formula & space group & system & method & remark & result & experiment \\
\hline
WMoS₃Se & P3m1 & -0.8% isotropic strain within the (0001) plane & PBE+D3(BJ) & - & energy difference ΔE with respect to the unstrained lattice 2.157 meV per atom; half-trace of the in-plane stress tensor (compression negative) -2.276 GPa & - \\
ScInN2 & R-3m & -1.5% uniaxial strain along [0001] & PBEsol & - & energy difference ΔE with respect to the unstrained lattice 2.659 meV per atom; tension-positive uniaxial stress -4.738 GPa & - \\
SnGeSi2O8 & Cmmm & +1.6% biaxial strain in the (001) plane, other dimensions held & optB88-vdW & - & computed smallest direct gap 1.694 eV & - \\
magnesite (MgCO₃) & - & +1.5% isotropic strain within the (112̄0) plane & PBE & - & energy difference ΔE with respect to the unstrained lattice 2.360 meV per atom; half-trace of the in-plane stress tensor (compression negative) 2.950 GPa & - \\
CoNiCu & Cm & -1% [010] uniaxial strain & PBEsol & - & density of states N(E) averaged over approximately E_F ± 0.2 eV 1.092 states/eV per atom; spin polarization around the Fermi energy -68.98 %; maximum site-projected spin moment 1.621 μ_B; energy difference ΔE with respect to the unstrained lattice 0.809 meV per atom; tension-positive uniaxial stress -2.499 GPa & - \\
NbMoS₃Se & - & isolated sheet, -1% in-plane biaxial strain & SevenNet-l3i5 (machine-learned potential) & - & energy difference ΔE with respect to the unstrained lattice 2.483 meV per atom; avg. in-plane σ_2D (tension > 0) -1.265 N/m & - \\
GeSi₄ & R3m & +2% [0001] uniaxial strain & AM05 & - & computed smallest direct gap 1.218 eV & - \\
AgSe & Cccm & - & SCAN & - & density of states N(E) averaged over approximately E_F ± 0.4 eV 0.359 states/eV per atom & - \\
PbGe₂Te₃ & P3̄m1 & +1% isotropic strain within the (0001) plane & PBEsol & - & energy difference ΔE with respect to the unstrained lattice 1.411 meV per atom; half-trace of the in-plane stress tensor (compression negative) 0.803 GPa & - \\
ScVZn₂ & P4/mmm & with the lattice vectors of ScVCu₂ & PBEsol & - & density of states N(E) averaged over approximately E_F ± 0.2 eV 0.887 states/eV per atom; average band velocity magnitude at E_F 1.635 10⁵ m/s & - \\
PdAg & P6̄m2 & - & PET-OMat-S (machine-learned potential) & - & formation energy from the elements -0.06 eV per atom & - \\
wurtzite ZnSe & P6₃mc & - & PBE & - & computed energy band gap 1.53 eV & band gap = 2.8 eV (wurtzite, 300 K, direct) \\
SnSi2 & I4/mmm & - & PBE & - & density of states N(E) averaged over approximately E_F ± 0.2 eV 0.469 states/eV per atom; average band velocity magnitude at E_F 11.80 10⁵ m/s; total-energy difference E − E_I4̄m2 234.0 meV per atom & - \\
ZnIn₂ & I4/mcm & +2.4% strain along the [001] axis, no transverse cell relaxation & PET-MAD-S 1.6 (machine-learned potential) & - & energy difference ΔE with respect to the unstrained lattice 2.249 meV per atom; tension-positive uniaxial stress 1.324 GPa & - \\
TaWS₄ & P6̄m2 & - & rev-vdW-DF2 & - & density of states N(E) averaged over approximately E_F ± 0.2 eV 0.393 states/eV per atom; G_H 35.75 GPa; isotropic Young's modulus in the Voigt–Reuss–Hill (VRH) scheme 89.53 GPa; C11 221.8 GPa; C12 63.44 GPa; C13 10.23 GPa & - \\
Sr2ZrTiO6 & Fm-3m & +1% biaxial strain in the (111) plane & rigid-ion Morse (force field) & - & cell volume per atom 13.3 Å^3/atom & - \\
LaYAl₂O₆ & R32 & - & PBEsol & doubtful: it includes the strain energy of another functional's geometry & formation energy from the elements -3.39 eV per atom & - \\
CdZnTe₂ & Cm & - & optB88-vdW & - & computed smallest direct gap 0.848 eV & - \\
LaPd2 & P6/mmm & -2% biaxial strain in the (0001) plane & PBEsol & - & cell volume per atom 21.5 Å^3/atom & - \\
Ge₃CO₈ & Cmmm & - & revPBE+D3(BJ) & - & computed smallest direct gap 0.681 eV & - \\
BaPbHfZrO₆ & Pmmm & +2% [010] uniaxial strain & r2SCAN & - & cell volume per atom 14.6 Å^3/atom & - \\
Fe2Co3Ga & P4/mmm & - & PBE & - & total magnetic moment per atom 1.59 μB per atom & - \\
orthorhombic ZnGeN₂ & - & - & r2SCAN & doubtful: it includes the strain energy of another functional's geometry & formation energy from the elements -0.36 eV per atom & - \\
W2Se3S & - & sheet, +0.5% biaxial strain in its plane & PW91 & doubtful & VBM depth below vacuum 5.32 eV & - \\
Ca₂H₂ClBr & P4mm & - & PET-MAD-S 1.6+D3(BJ) (machine-learned potential) & - & C44 30.49 GPa & - \\
α-cristobalite GeO₂ & P4₁2₁2 & - & SevenNet-l3i5 (machine-learned potential) & - & G_H 23.60 GPa; isotropic Young's modulus in the Voigt–Reuss–Hill (VRH) scheme 50.25 GPa; C11 45.63 GPa; C12 4.12 GPa; C13 8.70 GPa; C33 38.79 GPa & GeO2 (amorphous, glass): Young's modulus = 43.3 GPa; GeO2 (rutile, P42/mnm): shear modulus = 150.9 GPa (293 K, Hill average of single-crystal elastic constants, ultrasonic pulse) \\
AgIn & P6̄m2 & - & r2SCAN & - & minimum optical phonon frequency ω_min at the Γ point (imaginary modes negative) 69.05 1/cm & - \\
In₃AlN₄ & Cm & - & r2SCAN & - & cell volume per atom 14.2 Å^3/atom & - \\
Mg₂PrFeIn₂ & P6̄2m & - & PBE & - & cell volume per atom 22.6 Å^3/atom & - \\
rock-salt TaC & Fm3̄m & - & PBEsol & - & cell volume per atom 11.0 Å^3/atom & volume = 11.04 Å³/atom (diffraction) \\
β-tin Ge & - & - & LDA & - & density of states N(E) averaged over approximately E_F ± 0.2 eV 0.398 states/eV per atom; average band velocity magnitude at E_F 13.56 10⁵ m/s & - \\
VW₃ & Cmmm & +2.4% isotropic strain within the (010) plane & r2SCAN & - & cell volume per atom 15.7 Å^3/atom & - \\